Simulation summary

LAK predicts that monoclinic Au4In4Te7Se (No. 8) (remark: doubtful: it includes the strain energy of another functional's geometry) has a mixing energy relative to AuInTe2 and AuInSe2 in the I-42m structure of 2.985 meV atom⁻¹.
HSE06 predicts that tetragonal copper cadmium germanium selenide has an a of 5.795 Å and a c-axis lattice parameter of 11.15 Å. Experimentally, it has a = 5.75 Å.
MACE-MPA-0 (machine-learned potential) gives the neutral Ge vacancy (VGe) (next to 4 Si) in hexagonal SnSi2Ge3 (No. 186) (36-atom cell, μi = μi(pure element)) a formation energy E_f of 2.1 eV.
HSE06 predicts that Se substituting for Te (SeTe) (next to 6 Te) in tetragonal PbTe3 (No. 129) (substitution level 1/24) (remark: doubtful: it includes the strain energy of another functional's geometry) has a ΔE_sub of 0.1 eV.
SevenNet-l3i5 (machine-learned potential) predicts that tetragonal HfTiNi8 (No. 83) has a shear sound speed (polycrystalline) of 2.475 km/s and a Debye temperature derived from elastic moduli of 362.3 K.
PET-MAD-S 1.6 (machine-learned potential) gives trigonal Pt4Cu3AgBi8 (No. 164) a Hill shear modulus of 26.85 GPa, an isotropic Young's modulus in the Voigt–Reuss–Hill (VRH) scheme of 72.39 GPa, an elastic stiffness constant C11 of 113.3 GPa, an elastic stiffness constant C12 of 64.03 GPa, an elastic stiffness constant C13 of 55.58 GPa and an elastic stiffness constant C33 of 140.6 GPa.
PBEsol predicts that the (0 1 0) surface of orthorhombic La2InGe (No. 38) (4.6 Å thin film) (remark: doubtful) has a density of states within about 0.2 eV of the Fermi energy of 1.268 states/eV per atom.
MACE-MPA-0 (machine-learned potential) gives tetragonal Ta2MoMn (No. 123) (remark: without LO-TO splitting) a top zone-centre optical mode of 259 cm-1.